Computed values

* tetragonal Sn₂GeSi [P4̄m2], +1% biaxial strain in the (001) plane: GGA-PBEsol lattice parameter a 4.327 angstrom, c-axis lattice parameter 5.985 angstrom, theoretical density 5.010 g/cm3, mean nearest-neighbour (NN) spacing 2.623 angstrom, min. Sn–1NN distance 2.616 angstrom, distance from Sn to its farthest first-shell neighbor 2.646 angstrom
* monoclinic MgGeO₂ [C2/m]: HSE06@PBE calculated minimum vertical band gap 3.925 eV
* tetragonal Mn₄GeP₈ [I4₁/a]: GGA-PBE lattice parameter a 11.18 angstrom, c-axis lattice parameter 6.592 angstrom
* tetragonal vanadium niobium carbide V₃NbC₄ [P4/mmm]: MACE-MPA-0 (machine-learned potential) lowest optical phonon frequency at Γ (imaginary shown as negative) 138.4 1/cm
* bct Sn [I4/mmm]: DFT-LDA cell volume per atom 26 A^3/atom [experiment: volume 29.51 Å³/atom (diffraction)]
* cotunnite (lead chloride): vdW-DF-C09 calculated minimum vertical band gap 3.863 eV [experiment: band gap 4.86 eV (orthorhombic, 5 K, from n=1 and n=2 excitons, assumed hydrogenic, exciton series)]
* monoclinic WMoP₂As₂ [Cm]: PET-MAD-S 1.6 (machine-learned potential) lowest optical phonon frequency at Γ (imaginary shown as negative) 147.7 1/cm
* SnSi3 [Fmm2], +3% uniaxial strain along [001], other dimensions held: GFN1-xTB (tight binding) (remark: without LO-TO splitting) maximum zone-center phonon frequency (no LO-TO splitting) 448 1/cm
* tetragonal TiMoCo₆ intermetallic [P4/mmm]: SevenNet-0 (machine-learned potential) C44 79.97 GPa, isotropic Poisson ratio (VRH) 0.372, longitudinal sound speed in the polycrystalline material 5.466 km/s, S-wave velocity of the polycrystalline material 2.467 km/s, Debye temperature from elastic constants 365.6 K
* tetragonal aluminum thiophosphate (AlPS₄) [P4̄2c]: r2SCAN+D3(BJ) calculated energy gap 2.9 eV
* trigonal CoCu intermetallic [P3m1], -1.5% biaxial strain in the (0001) plane: MACE-MPA-0 (machine-learned potential) cell volume per atom 11 A^3/atom
* Ge2STe [Cm]: GGA-PBE (remark: doubtful) harmonic average of the effective mass of holes over crystal directions 0.220 m_0
* hexagonal scandium aluminum phosphide Sc₂AlP₃ [P6̄m2]: r2SCAN+rVV10 density of states within about 0.2 eV of the Fermi energy 0.158 states/eV per atom
* GaInO3 [R3c]: AM05 formation energy -1.7 eV per atom
* tetragonal lead titanium hafnium oxide Pb₂TiHfO₆ [P4/mmm], at 2 GPa: r²SCAN (remark: doubtful) me* 0.79 m_0
* ScTaO4 [Cmmm]: WC (remark: doubtful) me* 0.82 m_0